compound  space group  system  method  remark  result  expt.
W₄CoRhAl₆  P3̄m1  -  PET-OMat-S (machine-learned potential)  without LO-TO splitting  top optical phonon 564 cm-1  -
Na₂ScBiSe₂S₂  P2/m  +1% (001) biaxial strain  DFT-r2SCAN  doubtful  mean electron mass 0.83 m_e  -
SbGaO₃  R3m  -  DFT (LDA)  doubtful: it includes the strain energy of another functional's geometry  energy of formation -1.79 eV/atom  -
SiO2  P21/c  -2% biaxial strain in the (001) plane  DFT-HSE06  -  calculated smallest direct gap 7.553 eV  unstrained SiO2 (P42/mnm): optical gap = 8.75 eV (single crystal, 290 K, optical absorption threshold)